DFT results

Q: What does rSCAN give for HfZrTi2Si4 (Pmmm) (remark: doubtful: it includes the strain energy of another functional's geometry)?
A: The heat of formation is -0.49 eV/atom.

Q: What does r²SCAN give for WHfO4 (Cmmm) (remark: doubtful: it includes the strain energy of another functional's geometry)?
A: The heat of formation is -2.74 eV/atom.

Task: estimate the r²SCAN result for PdAu3Sn (P3m1, no. 156).
Answer: heat of formation -0.11 eV/atom

Q: What does PBE+U give for Mn2NbVO7 (Ima2, no. 46)?
A: The heat of formation is -2.41 eV/atom.

Q: What does GGA-PBEsol give for NbRe3S4Te4 (R3m, no. 160)?
A: The heat of formation is -0.53 eV/atom.

Task: estimate the GGA-PBE result for CsCl-type TiCu (P4/mmm starting geometry).
Answer: heat of formation -0.06 eV/atom
Experimentally, TiCu (P4/nmm) has a formation enthalpy of -19.2 kJ/mol (powder, high-temperature calorimetry).

Q: What does PET-MAD-S 1.6 (machine-learned potential) give for InBAl2N4 (P3m1, no. 156)?
A: The heat of formation is -0.80 eV/atom.

Q: What does LDA give for Ba2LaNbO6 (Fm-3m, no. 225)?
A: The heat of formation is -3.37 eV/atom.

Q: What does GGA-PBEsol give for Be2ZnH6 (C222, no. 21)?
A: The heat of formation is 0.03 eV/atom.

Task: estimate the PW91 result for NiAs-type nickel antimonide.
Answer: heat of formation -0.27 eV/atom
In experiments on it, the formation enthalpy is -66 kJ/mol (hexagonal, 298 K).

Q: What does vdW-DF-cx give for Na2V3S6Te (P-62m)?
A: The heat of formation is -1.18 eV/atom.

Task: estimate the r2SCAN+rVV10 result for Hf3GeO8 (Pmmm, no. 47) (remark: doubtful: it includes the strain energy of another functional's geometry).
Answer: heat of formation -3.37 eV/atom

Task: estimate the GGA-PBE result for KBiHf2O6 (P4/mmm, no. 123).
Answer: heat of formation -2.64 eV/atom

Q: What does LDA give for Cd2Si2S3Te3 (C2/m)?
A: The heat of formation is -0.24 eV/atom.

Q: What does PBE+D3(BJ) give for TaWMo2Se8 (P-6m2)?
A: The heat of formation is -0.67 eV/atom.

Task: estimate the PBE+U result for GdEu2Ni7B2 (P63/mmc).
Answer: heat of formation -0.33 eV/atom